DFT results

| crystal | symmetry | system | theory | remark | result | observed |
|---|---|---|---|---|---|---|
| 3R-MoSSe | #160 | (0001)-plane biaxial strain: +1.5% | GW (G₀W₀@HSE06) | doubtful: the step to a band edge, which was taken from another method's bands, may not hold here | calculated band gap 1.16 eV | MoSSe (P3m1): optical gap 1.78 eV (film, 1 layer, 0 K, photoluminescence of the neutral exciton) |
| Ga3Ge | Fm-3m | - | DFT-r2SCAN | - | energy of formation 0.26 eV/atom | - |
| Be<sub>2</sub>C<sub>3</sub> | #58 | - | DFT-PBEsol | - | energy of formation 0.34 eV/atom | - |
| Ba<sub>2</sub>AgSi | #160 | - | r2SCAN+SOC | - | volume 41.4 Å³/atom | - |
| Rb<sub>2</sub>TlPO<sub>4</sub> | #44 | - | MACE-MPA-0 (machine-learned potential) | - | lowest optical phonon at the zone centre (negative if imaginary) 18.15 cm⁻¹ | - |
| rock-salt InAs | #225 | uniaxial strain ∥ [110]: -4.5% | DFT-r2SCAN | - | lowest optical phonon at the zone centre (negative if imaginary) 105.4 cm⁻¹ | - |
| In4GaAs3Sb2 | R3m | +0.5% biaxial strain in the (11-20) plane | optB88-vdW | - | calculated band gap 0.00 eV | - |
| In<sub>4</sub>S<sub>4</sub>TeSe | #44 | - | DFT-r2SCAN | - | longest distance from Se to its first shell of neighbours 2.535 Å | - |
| LiInTe<sub>2</sub> | #166 | - | PET-MAD-S 1.6 (machine-learned potential) | without LO-TO splitting | top optical phonon 237 cm-1 | - |
| Rh<sub>2</sub>Al<sub>3</sub> | #139 | - | mBEEF | - | volume 13.5 Å³/atom | - |
| Mg<sub>4</sub>AuSn | #97 | - | DFT-HSE06 | without LO-TO splitting | top optical phonon 245 cm-1 | - |
| TiWZn4 | P4/mmm | - | OFR2 | - | density of states within about 0.2 eV of the Fermi level 0.371 states/eV per atom | - |
| BAl3P2As2 | Pmm2 | - | GW (G₀W₀@r2SCAN) | - | calculated smallest direct gap 1.566 eV | - |
| V<sub>2</sub>Se<sub>2</sub>BrCl | #6 | - | SOGGA11-X | - | net moment 0.67 μB/atom | - |
| Sn<sub>2</sub>Ge<sub>2</sub>STe<sub>3</sub> | #160 | (0001)-plane biaxial strain: -1.5% | DFT-r2SCAN | - | energy relative to the unstrained cell 3.087 meV/atom; mean in-plane stress, positive in tension -1.134 GPa | - |
| CaNiLiGa | #160 | using the SrNiLiGa cell parameters | DFT-PBEsol | - | density of states within about 0.2 eV of the Fermi level 0.652 states/eV per atom | - |
| HfScPdAu3 | Imm2 | - | DFT-HSE06 | - | density of states within about 0.4 eV of the Fermi level 0.265 states/eV per atom; energy of mixing from Sc2PdAu3 and Hf2PdAu3 in the P4mm structure -24.14 meV/atom | - |
| Cs<sub>2</sub>InSb | #38 | - | PET-MAD-S 1.6 (machine-learned potential) | - | lowest optical phonon at the zone centre (negative if imaginary) 40.17 cm⁻¹ | - |
| WTiC2 | P-6 | - | DFT-PBEsol | - | density of states within about 0.4 eV of the Fermi level 0.622 states/eV per atom; shear modulus (Hill average) 66.76 GPa; Young's modulus (Hill average) 185.3 GPa; elastic constant C11 304.2 GPa; elastic constant C12 239.6 GPa; elastic constant C13 234.0 GPa | - |
| tetragonal Ru<sub>2</sub>Ge<sub>3</sub> | - | (001)-plane biaxial strain: -1.5% | DFT-r2SCAN | - | energy relative to the unstrained cell 7.546 meV/atom; mean in-plane stress, positive in tension -5.373 GPa | - |
| HRhTe<sub>2</sub> | #31 | - | rVV10 | - | bulk modulus 30 GPa | - |
| Pd5SnP | P4/mmm | - | DFT-r2SCAN | - | resistivity from phonons at 300 K (in the basal plane) 20.95 μΩ cm; resistivity from phonons at 300 K (along c) 17.52 μΩ cm; electron-phonon coupling constant λ 0.355; electrons' mean free path at 300 K 8.814 nm | - |
| AuIn<sub>2</sub> | #123 | - | DFT-PBEsol | doubtful | resistivity from phonons at 300 K (in the basal plane) 16.63 μΩ cm | AuIn2 (Fm-3m): resistivity 6.3 μΩ cm (273 K) |
| Zn<sub>5</sub>Se<sub>3</sub>STe | #8 | (001)-plane biaxial strain: +2% | r2SCAN0 | - | calculated smallest direct gap 2.997 eV | - |